Computed values

According to r2SCAN, Mo2Ru3 (P-3m1) (at 10 GPa) has a density of states within about 0.2 eV of the Fermi energy of 0.918 states/eV per atom. At the WC level, LaMnO3 (No. 221) (remark: doubtful: it includes the strain energy of another functional's geometry) shows a formation energy of -2.68 eV atom⁻¹. As measured, LaMnO3 (Pnma) has a formation enthalpy of -1425 kJ/mol (298.15 K, experimental standard enthalpy). At the optB88-vdW level, ZrMoN2 (P-6m2) shows a formation energy of -1.29 eV atom⁻¹. At the HSE06@PBE level, NaNbS2 (No. 194) shows a calculated band gap of 1.00 eV. At the PBEsol level, Ta3Ge4Si2 (No. 21) (uniaxial [001] strain of -2%) shows a calculated band gap of 0.00 eV. According to r2SCAN, alpha-Pt2Si (remark: without LO-TO splitting) has a highest-frequency Γ mode without LO–TO splitting of 333 cm^-1. According to PET-OMat-S (machine-learned potential), PtInPb (No. 74) has a lowest Γ-point phonon frequency excluding acoustic modes (imaginary reported as negative) of -40.81 cm^-1. According to r2SCAN, Mg6CdZnO8 (No. 10) ((010) biaxial strain, ε = +1%) has a V/N of 10.0 Å³ per atom. According to PBEsol, Sr2FeNbO6 (No. 123) has a net magnetization of 0.38 Bohr magnetons per atom. According to LDA, TaTiSiGe (Pm) has a volumetric mass density of 9.130 g/cc, an average nearest-neighbor distance ⟨dNN⟩ of 2.507 angstrom, a cell length a of 5.010 angstrom, a unit-cell parameter b of 3.695 angstrom, a unit-cell parameter c of 6.474 angstrom and an interaxial angle β in the conventional cell of 90.37 deg. According to PBEsol, PbCdSn2S4 (C2/m) (-0.75% biaxial strain in the (100) plane) has a maximum distance from Cd to its first-shell neighbors of 2.750 angstrom and a relative change in the (100) interplanar spacing of 0.891 %. At the PBEsol level, Li2MnF6 (No. 163) shows a V/N of 10.4 Å³ per atom. In the lab, Li2MnF6 (P-3m1) shows a volume of 10.44 Å³/atom (diffraction). According to WC, Rb2PtI6 (Fm-3m) (+3% biaxial strain in the (001) plane, other dimensions held) has a calculated band gap of 0.47 eV. In the lab, unstrained Rb2PtI6 (Fm-3m) shows an optical gap of 1.33 eV (powder). According to PBE, SiGe (R-3m) (+1% biaxial strain in the (0001) plane) has a V/N of 22.5 Å³ per atom. According to r2SCAN, In3PSb2 (No. 156) has a formation energy of -0.23 eV atom⁻¹. According to PBEsol, BaSn2P2 (I4/mmm) (on the lattice of BaZn2P2) has a density of states within about 0.2 eV of the Fermi energy of 0.354 states/eV per atom. According to PBEsol, TiN (No. 194) has a volumetric mass density of 5.532 g/cc, an average nearest-neighbor distance ⟨dNN⟩ of 2.104 angstrom, a cell length a of 2.910 angstrom, a unit-cell parameter c of 5.064 angstrom and an average of the 6 shortest interatomic distances from the Ti site of 2.104 angstrom. When TiN (B1, Fm-3m) is measured, the density is 5.39 g/cm³ (298 K, composition about TiN0.97). At the PBEsol level, Ti3Co3Ge2Si (No. 174) ((10-10) biaxial strain, ε = -1.5%) shows a unit-cell parameter c of 3.673 angstrom, a volumetric mass density of 7.075 g/cc, an average nearest-neighbor distance ⟨dNN⟩ of 2.386 angstrom, a distance from silicon to the closest atom in its first coordination shell of 2.277 angstrom, a maximum distance from Si to its first-shell neighbors of 2.552 angstrom and a relative change in the (10-10) interplanar spacing of 1.380 %. At the GW (G0W0@PBE) level, LiOH (No. 129) shows a calculated direct band gap of 7.476 eV. According to PBE, CoFe2Ni (No. 123) (at the lattice parameters of CoPd2Ni) has a density of states within about 0.2 eV of the Fermi energy of 1.202 states/eV per atom, a spin polarization near the Fermi level of -72.38 % and a highest spin magnetic moment among all atomic sites of 2.841 Bohr magnetons. According to PBEsol, NbTaAl6 (No. 65) has a lowest Γ-point phonon frequency excluding acoustic modes (imaginary reported as negative) of 145.8 cm^-1. At the HSE03 level, Zr4S3Se5 (No. 156) shows a calculated band gap of 0.70 eV. At the PET-OMat-S (machine-learned potential) level, InGaAsP (Pm) shows an energy relative to the Pmc21 ordering of 13.34 meV/atom. At the LDA level, TiVMnFe (No. 99) (at a pressure of 10 GPa) (remark: doubtful: the average over energy may be far from the value at the Fermi level itself, and can even change the other way) shows a density of states within about 0.2 eV of the Fermi energy of 0.299 states/eV per atom.